Computed values

1. Pt3Co3Mn2 (P-4m2): DFT (PBE) (remark: doubtful) net spin moment 1.48 μ_B/atom
2. tetragonal spinel V2ZnO4, +2.4% uniaxial strain along [110], other dimensions held: DFT (PBE) net spin moment 0.00 μ_B/atom
3. Fe2PtNi (R-3m): r2SCAN meta-GGA net spin moment 1.71 μ_B/atom
4. PdPt2Fe9 (P4/mmm), +1.5% biaxial strain in the (100) plane: DFT (PBE) net spin moment 2.14 μ_B/atom
5. Ni2SrGe2O8 (P-3c1): PBE+U net spin moment 0.00 μ_B/atom
6. FePt (iron platinum) (Pm-3m): DFT (PBEsol) (remark: not the ground state) net spin moment 1.70 μ_B/atom; vs expt.: FePt (P4/mmm): saturation moment per atom = 1.7 μB (magnetization)
7. NiCo2Cu (R-3m): revPBE net spin moment 1.00 μ_B/atom
8. rhombohedral perovskite lanthanum manganese oxide, spins ferromagnetic: PBE+U net spin moment 0.80 μ_B/atom
9. CrMnP2 (P-3m1): revPBE net spin moment 0.34 μ_B/atom
10. L10 PdMn: WC (remark: not the ground state) net spin moment 2.20 μ_B/atom
11. NbTiO4 (I-4m2), +2.25% shear strain between [100] and [001]: DFT (PBE) net spin moment 0.10 μ_B/atom
12. CoCl2 (cobaltous chloride), isolated sheet, +1.5% uniaxial strain along a shortest lattice vector: r2SCAN meta-GGA net spin moment 1.00 μ_B/atom
13. CoMnLa (Imma): DFT (PBE) net spin moment 1.04 μ_B/atom
14. Zn17Ce2 (R-3m): r2SCAN meta-GGA net spin moment 0.10 μ_B/atom
15. VTi6SiC4 (P-6m2), +3% biaxial strain in the (10-10) plane, other dimensions held: DFT (PBEsol) net spin moment 0.07 μ_B/atom
16. Mn2OS (P-6m2), at 10 GPa: DFT (PBE) net spin moment 1.30 μ_B/atom